First-principles data

We ran PBEsol+D3 on trigonal ClCs$_{3}$I$_{2}$ (P$\bar{3}$m1, No. 164) and found that its theoretical band gap is 4.0 eV. When KNi2Se2 (I4/mmm) at ambient pressure is measured, the band gap is 0 eV (metallic, no gap). When tetragonal KNi$_{2}$Se$_{2}$ (I4/mmm, No. 139) (under an applied pressure of 12 GPa) is calculated with HSE06 hybrid DFT, the theoretical band gap is 0.0 eV. We ran PBEsol+D3(BJ) on monoclinic Ga$_{4}$O$_{8}$Sn (C2/m, No. 12) and found that its theoretical band gap is 2.2 eV. We ran DFT-LDA on MoWSe2Te2 (P3m1) and found that its theoretical band gap is 0.7 eV. We ran DD-r²SCANH+SOC on BaAl2Se2Te2 (Cccm) (+2% uniaxial strain along [100]) and found that its theoretical band gap is 3.4 eV. We ran DFT-LDA on orthorhombic Ir$_{2}$Ru (Cmcm, No. 63) and found that its theoretical band gap is 0.0 eV. In experiments on Te2W (1T' monolayer, Pmn21), the band gap is 0.06 eV (monolayer, film, doped, ARPES). When 2H-Te$_{2}$W is calculated with r2SCAN meta-GGA, the theoretical band gap is 1.0 eV. We ran DFT-LDA on RbCsSc2S4 (P-6m2) and found that its theoretical band gap is 1.6 eV. As measured, Si0.7Ge0.3 (alloy, amorphous) has an optical gap of 1.5 eV (film, hydrogenated (a-SiGe:H), Tauc plot). We ran HSE06 hybrid DFT on orthorhombic Ge$_{3}$Si$_{7}$ (Imm2, No. 44) and found that its theoretical band gap is 0.9 eV. We ran HSE06 hybrid DFT on rhombohedral AcTe$_{2}$Tl (R$\bar{3}$m, No. 166) and found that its theoretical band gap is 1.9 eV. When tetragonal CaLi$_{2}$Sr$_{3}$ (P4/mmm, No. 123) (in the unit cell of Sr$_{3}$CaZn$_{2}$) is calculated with r2SCAN meta-GGA, the theoretical band gap is 0.0 eV. We ran HISS+SOC on orthorhombic CoGeIrSi (Pmn2$_{1}$, No. 31) (in the unit cell of IrPdGeSi) and found that its theoretical band gap is 0.0 eV. When tetragonal AlMoTaTi$_{3}$ (I4/mmm, No. 139) is calculated with PBEsol+DMFT, the theoretical band gap is 0.0 eV. We ran TASK on orthorhombic Ba$_{2}$O$_{3}$Zn (Immm, No. 71) (in the unit cell of Sr$_{2}$ZnO$_{3}$) and found that its theoretical band gap is 1.3 eV. When tetragonal CaRuSi$_{2}$ (P4/mmm, No. 123) is calculated with r2SCAN meta-GGA, the theoretical band gap is 0.0 eV. When orthorhombic InPt$_{2}$Sr$_{2}$ (Immm, No. 71) is calculated with SCAN, the theoretical band gap is 0.0 eV. When Sb2S2Se (alloy, Pnma) is measured, the band gap is 1.42 eV (film, optical transmission). When Sb2S2Se (R-3m) (-0.75% biaxial strain in the (0001) plane) is calculated with PBE0-1/3, the theoretical band gap is 1.9 eV. Experimentally, unstrained GaN (P63mc) has a band gap of 3.39 eV (bulk). We ran HSE06 hybrid DFT on hexagonal GaN ((10$\bar{1}$0)-plane biaxial strain: +3%, cell clamped out of plane) and found that its theoretical band gap is 2.7 eV. When Mg2Ge2PBi3 (C2) (+4.5% shear strain between [001] and [010]) is calculated with r²SCAN+rVV10 (remark: doubtful: the gap is so narrow that the bands may be crossed or inverted), the theoretical band gap is 0.1 eV. When GeSiC2 (P-4m2) (+2% biaxial strain in the (001) plane) is calculated with HSE06 hybrid DFT, the theoretical band gap is 2.5 eV. When rhombohedral Bi$_{2}$CaLi$_{4}$ (R$\bar{3}$m, No. 166) (in the unit cell of Li$_{4}$CaSb$_{2}$) is calculated with HSE06 hybrid DFT, the theoretical band gap is 0.9 eV. When CoRuPd4Al6 (I4/mmm) is calculated with r2SCAN meta-GGA, the theoretical band gap is 0.0 eV. We ran mBJ on orthorhombic GeHfO$_{8}$Pb$_{2}$ (Cmm2, No. 35) and found that its theoretical band gap is 1.4 eV. When tetragonal PtV (P4/nmm, No. 129) is calculated with HSE06 hybrid DFT, the theoretical band gap is 0.0 eV. When trigonal Al$_{2}$AsSb (P3m1, No. 156) is calculated with r2SCAN meta-GGA, the theoretical band gap is 0.8 eV. When orthorhombic BaPtZn (Cmcm, No. 63) is calculated with r2SCAN meta-GGA, the theoretical band gap is 0.0 eV. We ran mTASK on monoclinic AlGaTe$_{3}$ (Cc, No. 9) and found that its theoretical band gap is 1.4 eV. When NaCd2GaSe3S (Cm) is calculated with r²SCANh, the theoretical band gap is 2.2 eV. When trigonal AgSSeY (P3m1, No. 156) ((0001) in-plane biaxial strain of -0.5%) is calculated with r²SCANh, the theoretical band gap is 2.7 eV. When triclinic AlInLi$_{2}$S$_{3}$Se (P1, No. 1) ((001) in-plane biaxial strain of -1.6%) is calculated with M08-HX, the theoretical band gap is 6.0 eV. We ran vdW-DF2 on tetragonal AcCuOTe (P4/nmm, No. 129) and found that its theoretical band gap is 1.3 eV. When trigonal SSe$_{5}$Zr$_{3}$ (P3m1, No. 156) is calculated with r²SCAN0, the theoretical band gap is 1.9 eV.